First-principles data

Compound & Space group & Case & Method & Remark & Result & experiment \\
\hline
NbWS4 & P2/m & - & LDA & - & D(E) averaged from about 0.2 eV below to about 0.2 eV above EF 0.480 states/eV per atom & - \\
Sn4SSeTe2 & P4/mmm & - & SevenNet-l3i5 (machine-learned potential) & - & softest optical mode frequency at q = 0 (negative if unstable) -103.8 cm⁻¹ & - \\
Fe5GaSi2 & I4/mmm & - & PET-OMat-S (machine-learned potential) & - & Hill-averaged shear modulus GH 117.5 GPa; E_Hill 296.6 GPa; elastic stiffness coefficient c11 315.6 GPa; elastic stiffness coefficient c12 155.6 GPa; elastic stiffness coefficient c13 154.1 GPa; elastic stiffness coefficient c33 308.8 GPa & - \\
HfZrB & No. 10 & - & PET-OMAD-S (machine-learned potential) & - & ΔEf -0.53 eV atom⁻¹ & - \\
Cs3InF6 & No. 139 & - & PBEsol & - & photon energy at which the absorption coefficient reaches 10 μm⁻¹ 6.219 eV; reflectivity at 589 nm 4.853 %; n at 589 nm 1.565; 589 nm extinction coefficient 0.000; 193 nm extinction coefficient 0.195 & - \\
TaNO & C2/m & -1.6% biaxial strain in the (100) plane & PBEsol & - & cell volume per atom 13.2 Å3/atom & unstrained TaNO (C2/m): volume 13.51 Å³/atom (diffraction) \\
C15 HfMo2 & - & - & PBEsol+SOC & - & D(E) averaged from about 0.2 eV below to about 0.2 eV above EF 0.523 states/eV per atom & - \\
Mn6PdPt3Ni4 & No. 1 & - & HSE06 & not the ground state & D(E) averaged from about 0.4 eV below to about 0.4 eV above EF 0.272 states/eV per atom; spin polarisation near the Fermi level -17.20 %; maximum atom-resolved spin moment 4.197 Bohr magnetons & - \\
BaVNiP2 & I-4m2 & - & MACE-MPA-0 (machine-learned potential) & - & softest optical mode frequency at q = 0 (negative if unstable) 87.03 cm⁻¹ & - \\
Cu2CdGeS2Te2 & C2 & - & PBEsol & - & ΔE vs. Fmm2 order 13.58 meV atom⁻¹ & - \\
CsBe4Sb3 & No. 123 & cell parameters taken from CsBe4As3 & LDA (VWN) & - & D(E) averaged from about 0.2 eV below to about 0.2 eV above EF 0.074 states/eV per atom & - \\
HfPdHg2 & No. 123 & - & AM05 & - & cell volume per atom 18.5 Å3/atom & - \\
Pb3SnS4 & P4/mmm & P4/mmm order & PBEsol & - & cell volume per atom 25.2 Å3/atom & - \\
α-PbO2-type GeO2 & Pbcn & -2% biaxial strain in the (010) plane & HSE06 & - & lattice parameter a 4.221 angstrom; b-axis lattice constant 5.406 angstrom; c 4.666 angstrom; ρ 6.528 g/cm^3; mean distance to the closest neighbouring atom 1.843 angstrom; shortest Ge–neighbor distance in the first coordination shell 1.843 angstrom & unstrained GeO2 (amorphous, vitreous): density 3.637 g/cm³ (298 K) \\
CrPt & No. 51 & - & WC & not the ground state; doubtful & D(E) averaged from about 0.2 eV below to about 0.2 eV above EF 0.923 states/eV per atom; Fermi velocity averaged over the Fermi surface 2.734 10⁵ m/s & - \\
CdZn & No. 221 & - & PBEsol & - & D(E) averaged from about 0.2 eV below to about 0.2 eV above EF 0.378 states/eV per atom & - \\
Cr3B4 & Immm & -2.4% uniaxial strain along [001] & PBEsol & - & D(E) averaged from about 0.2 eV below to about 0.2 eV above EF 0.668 states/eV per atom; E_strained − E_unstrained 8.443 meV atom⁻¹; axial stress under uniaxial loading (tensile positive) -14.46 GPa & - \\
Ta2Nb2C3 & No. 12 & - & r2SCAN & - & D(E) averaged from about 0.2 eV below to about 0.2 eV above EF 0.355 states/eV per atom & - \\
Cs2RhF5 & No. 123 & - & PBEsol & - & maximum atom-resolved spin moment 0.120 Bohr magnetons & - \\
MgTiN2 & R-3m & - & HSE06 & - & calculated direct gap Eg,dir 2.593 eV; hole effective mass mh* harmonically averaged over directions 0.403 m_0 & - \\
MnSnGe & No. 107 & - & HSE06 & - & net spin moment 1.14 μB per atom & - \\
C9H5N & P-1 & +1.5% biaxial strain in the (001) plane, other dimensions held & rVV10 & - & effective mass of electrons 2.11 m_0 & - \\
Sr2NiI & No. 11 & - & PBEsol & - & lattice parameter a 6.554 angstrom; b-axis lattice constant 4.220 angstrom; c 9.305 angstrom; ρ 4.732 g/cm^3; mean distance to the closest neighbouring atom 2.951 angstrom; ∠(a, c) of the conventional cell 100.2 deg & - \\
Ba3Ti2MnO9 & No. 194 & - & PBE+U & - & maximum atom-resolved spin moment 3.140 Bohr magnetons & - \\